DFT results

[r²SCAN] Ti3NbAs2 in Pmc2_1: theoretical band gap = 0.0 eV
[HSE06] BiGaO3 in Cmc2_1: theoretical band gap = 3.2 eV
[HSE06] Al2VO4 in R-3m: theoretical band gap = 0.0 eV
[r2SCAN+rVV10] BiScIrO6 in P321 (remark: without spin-orbit coupling): theoretical band gap = 0.2 eV
[HSE06] Mg3Ni2Fe7O15F in R3m: theoretical band gap = 2.6 eV
[HSE06] Mo3B4O15 in Pm: theoretical band gap = 3.6 eV
[HSE06] Cs2RbAg3Bi2 in R-3m: theoretical band gap = 1.5 eV
[r²SCAN] LiF in P42/mnm: theoretical band gap = 8.4 eV; vs measured: LiF (Fm-3m): band gap 13.6 eV (direct)
[r²SCAN] LaPtNbO6 in P2_1/c: theoretical band gap = 1.8 eV
[r²SCAN] YRhWO6 in P-31c: theoretical band gap = 1.0 eV
[r2SCAN+rVV10] HgCdGeSiP4 in I-4: theoretical band gap = 1.2 eV
[r²SCAN] Pt2TiGe in Fm-3m: theoretical band gap = 0.0 eV
[HSE06] MnAl2Si in P4_2/mnm: theoretical band gap = 1.0 eV
[r²SCAN] BeGa2GeN4 in C222_1: theoretical band gap = 3.0 eV
[r²SCAN] T′-Nd2CuO4 in I4/mmm (remark: 4f levels left out): theoretical band gap = 0.3 eV
[r²SCAN] MnFeGa in P6_3/mmc: theoretical band gap = 0.0 eV
[HSE06] beta-PbO in Pbcm: theoretical band gap = 3.0 eV; vs measured: band gap 2.8 eV (massicot)
[r²SCAN] ZnHfRuO6 in P21/c: theoretical band gap = 0.0 eV
[rev-vdW-DF2] ordered GeSe0.5S0.5 in Pmc2_1: theoretical band gap = 0.9 eV; vs measured: GeSe0.5S0.5 (alloy, Pnma): band gap 1.38 eV (polarised absorption and photoreflectance)
[HSE06] HfGeTe3 in Pnma: theoretical band gap = 0.6 eV
[HSE06] RaHfO3 in Pm-3m: theoretical band gap = 5.2 eV
[r2SCAN+rVV10] PdScAlTe5 in P2/m: theoretical band gap = 0.0 eV
[r²SCAN] ordered TiGe0.5Si1.5 in Pmmn: theoretical band gap = 0.0 eV
[DD-r2SCANH] CaSO4 in Cm: theoretical band gap = 9.9 eV